First-principles data

crystal  space group  case  theory  remark  result  lab value
monoclinic CdZn₂Te₃  Cm  Cm chemical order, 44% hetero-pairs  PET-OMat-S (machine-learned potential)  -  energy of formation -0.46 eV per atom  -
tetragonal LaVO₄  -  +2% biaxial strain parallel to (100)  r2SCAN  -  volume 15.6 Å³ per atom  unstrained LaVO4 (P21/c): volume 13.91 Å³/atom (diffraction)
tetragonal ZrNbN₂  I4₁/amd  -  PET-OMAD-S (machine-learned potential)  -  energy of formation -1.57 eV per atom  -
LaScB4C4  P4/m  -  MS2  doubtful: it includes the strain energy of another functional's geometry  energy of formation -0.40 eV per atom  -
triclinic Li₄TeO₅  P1̄  -1.5% biaxial strain parallel to (010)  PW91  -  mean electron mass 0.69 electron masses  -
rock salt ScN  -  -  PBE  -  volume 11.4 Å³ per atom  volume 10.94 Å³/atom (diffraction)
orthorhombic Ba₂ZnS₃  Pnma  -1.5% biaxial strain parallel to (001)  PBE  -  lattice constant a 11.98 Å; lattice constant b 4.194 Å; lattice constant c 12.89 Å; density 4.472 g/cm³; mean distance to the nearest neighbour 2.638 Å; shortest distance from Zn to its first shell of neighbours 2.335 Å  Ba2ZnS3 (Pnma): a = 12.05, b = 4.21, c = 12.65 Å (diffraction, on the paper's own axes); unstrained Ba2ZnS3 (orthorhombic, Pnma): density 4.5 g/cm³ (experimental)
cubic Ti₂C  -  +1% biaxial strain parallel to (001)  GFN1-xTB (tight binding)  -  energy relative to the unstrained cell 2.629 meV/atom; mean in-plane stress, positive in tension 2.782 GPa  -
4H-SiC  P63mc  at 2.5 GPa  Tersoff (force field)  -  lowest optical phonon at the zone centre (negative if imaginary) 215.9 cm⁻¹  -
rhombohedral Pd₂Co₃Si₁₀  R3̄m  -  r2SCAN  -  energy of formation -0.31 eV per atom  -
trigonal CaCdCo₅Zn₅  P3m1  -  PBEsol  -  density 7.490 g/cm³; mean distance to the nearest neighbour 2.516 Å; lattice constant a 4.909 Å; lattice constant c 8.224 Å; mean distance from the Co site to its first shell of neighbours 2.468 Å  -
monoclinic ordered In₀.₅GaAl₀.₅O₃  Cm  +2% biaxial strain parallel to (010)  HSE06@PBE  -  calculated band gap 3.47 eV  -
rhombohedral B₂NP  R3m  -  r2SCAN  -  hole mass (harmonic mean over directions) 0.286 m_e  -
rock salt CdS  -  -  HSEsol  -  calculated band gap 1.08 eV  CdS (phase not stated): band gap 2.42 eV (direct, bulk)
rhombohedral ordered ZnS₀.₈Te₀.₂  R3m  -  r²SCAN+D4  -  calculated smallest direct gap 0.671 eV  -
wurtzite GaAs  -  -  LDA  -  bulk modulus 74 GPa  GaAs (zincblende, F-43m): bulk modulus 74.8 GPa
TaNbP2  Imm2  +1% uniaxial strain along [100]  PBE  -  lattice constant a 3.366 Å; lattice constant b 3.333 Å; lattice constant c 11.41 Å; density 8.711 g/cm³; mean distance to the nearest neighbour 2.540 Å; shortest distance from Nb to its first shell of neighbours 2.543 Å  -
monoclinic InCu₇O₄  C2/m  uniaxially strained by -0.5% along [001]  PBE  -  lattice constant a 6.431 Å; lattice constant b 6.067 Å; lattice constant c 9.172 Å; density 5.863 g/cm³; mean distance to the nearest neighbour 1.908 Å; shortest distance from In to its first shell of neighbours 2.536 Å  -
rhombohedral Li₁₆Nb₂N₈O  R3̄  -  PW91  -  calculated band gap 3.47 eV  -
trigonal ordered Si₀.₅Ge₀.₅  P3m1  +2.4% biaxial strain parallel to (0001)  PET-OMAD-S (machine-learned potential)  -  lowest optical phonon at the zone centre (negative if imaginary) 63.60 cm⁻¹  -
1T-TaSe₂  -  -  rev-vdW-DF2  -  density of states within about 0.2 eV of the Fermi level 0.515 states/eV per atom; mean Fermi velocity 5.316 10⁵ m/s  -
rhombohedral ordered GaP₀.₆As₀.₄  R3m  -  GFN1-xTB (tight binding)  -  volume 23.0 Å³ per atom  -
cubic SrPbCrNbO₆  F4̄3m  -2.25% biaxial strain parallel to (001)  PBE  -  largest spin moment on one atom 2.217 μB; energy relative to the unstrained cell 14.31 meV/atom; mean in-plane stress, positive in tension -8.321 GPa  -
trigonal ordered Ga₀.₅Al₀.₅N  P3m1  +1.5% biaxial strain parallel to (0001)  PBEsol  without LO-TO splitting  top optical phonon 688 cm⁻¹  -
Sn3N4  I-43d  -  PET-OMAD-S+D3(BJ) (machine-learned potential)  -  Vickers hardness (empirical estimate) 3.819 GPa  Sn3N4 (γ, spinel, Fd-3m): Vickers hardness 11 GPa
C14 NbMn₂  -  uniaxially strained by -0.5% along [112̄0]  MACE-MPA-0 (machine-learned potential)  -  volume 13.1 Å³ per atom  -
tetragonal LaScGa₂O₆  P4/mmm  -  RPBE  -  calculated band gap 1.85 eV  -
Heusler Co₂MnGa  -  -  PBEsol  -  lattice constant a 5.633 Å; density 9.011 g/cm³; mean distance to the nearest neighbour 2.439 Å  a = 5.767 Å
ScLuAl2O6  P-3m1  -  HSE06  -  calculated band gap 5.51 eV  -
orthorhombic NbOS  Cmmm  pressurized to 8 GPa  PBE  -  calculated band gap 0.00 eV  -
tetragonal Sr₃Fe₂O₅Br₂  I4/mmm  +1.5% (001) biaxial strain, out-of-plane dimension fixed  PBE+D3(BJ)  not the ground state  net moment 0.67 μB per atom  -
rhombohedral PtTe  R3̄m  +1% biaxial strain parallel to (0001)  LDA  -  volume 22.4 Å³ per atom  unstrained PtTe (R-3m): volume 22.65 Å³/atom (diffraction)